DFT results

At the DFT-PBEsol level, a neutral vacant silicon site (9-fold site) in ReHfSi (P31m) (27-atom cell, from the pure elements) shows a ΔE_f of 4.5 eV.

According to DFT-PBEsol, a (11-20) slab of Cd2HgS2Se (P3m1) (4.2 Å film) has a CBM depth below vacuum of 4.0 eV.

At the DFT-PBE level, Si2GeO6 (C222) (remark: doubtful: the cell and its end members may not have kept one structure) shows a mixing enthalpy with respect to P6222 SiO2 and P6222 GeO2 of 4.022 meV/atom.

At the DFT (LDA) level, a neutral vacant carbon site (site 2 of 5) in Ge2Si3C5 (R3m) (40-atom cell, from the pure elements) (remark: doubtful: it includes the strain energy of another functional's geometry) shows a ΔE_f of 2.7 eV.

At the DFT-PBEsol level, a film with its surfaces parallel to the (110) planes of Al2NiCo (about 8 Å thick, with Si for the outermost Al) (remark: doubtful) shows a total magnetic moment per atom of 0.1 Bohr magnetons per atom.

Measurements on Sb2Se3 (R-3m) find a = 4.02 Å (film, 15 nm, RHEED). Measurements on Sb2Se3 (orthorhombic, Pnma) find a density of 5.8 g/cm³. At the PBE+D3(BJ) level, rhombohedral Sb2Se3 (R-3m) shows a cell length a of 4.020 Å, a lattice parameter c of 28.01 Å, a crystal density of 6.104 g/cm3, a mean NN distance of 2.833 Å and a mean spacing of neighbouring layers of 9.337 Å.

In the lab, MnSb (P63/mmc) shows an ordered moment of 3.3 μB (NiAs type, powder, for Mn, 293 K, magnetic form factor extrapolated to zero scattering vector, neutron diffraction). According to DFT-PBEsol, MnSb (P63/mmc) has an electronic density of states near the Fermi level (within about 0.4 eV) of 0.815 states/eV per atom, a near-E_F spin polarization of -30.14 % and a largest local spin magnetic moment μ_spin of 2.872 Bohr magnetons.

According to DFT (LDA), MoSnS4 (Pmmn) has an electronic density of states near the Fermi level (within about 0.4 eV) of 0.387 states/eV per atom.

At the DFT-PBEsol level, Cl substituting for Se in Ge4SSeTe2 (Pm) (1 in 4) shows a cell length a of 4.119 Å, a b-axis length of 4.050 Å, a lattice parameter c of 11.47 Å, an average distance from the impurity site to the 6 nearest atoms of 3.017 Å and a ΔV_atom/V_atom of 0.196 %.

According to MACE-MPA-0 (machine-learned potential), the (100) surface of WMoN2 (Imm2) (7.1 Å film) has a surface energy σ of 2.1 J/m².

According to DFT-PBE, a neutral copper-on-gold antisite defect in Sn2CuAu (P-6m2) (32-atom cell) (remark: doubtful) has an electronic density of states near the Fermi level (within about 0.4 eV) of 0.303 states/eV per atom.

According to DFT-r2SCAN, a (110) slab of rocksalt LaSe (Fm-3m) (6.4 Å film) has a work function φ of 2.3 eV.

According to optB88-vdW, InPd2Lu2 (P4/mbm) (remark: doubtful: the k-mesh, or the interpolation on it, may be too coarse) has an electronic density of states near the Fermi level (within about 0.2 eV) of 0.568 states/eV per atom.

According to RPBE, a (11-20) slab of Cu2AsBr (P3m1) (5.3 Å film) (remark: doubtful: it includes the strain energy of another functional's geometry) has a surface energy σ of -0.1 J/m².

At the DFT-PBE level, a (11-20) slab of Al5P3As2 (R3m) (4.0 Å film) shows a surface energy σ of 0.6 J/m².

At the SCAN level, a neutral tin-on-hafnium antisite defect in Hf2CSn MAX phase (P63/mmc) (32-atom cell, from the pure elements) (remark: doubtful: it includes the strain energy of another functional's geometry) shows a ΔE_f of 4.6 eV.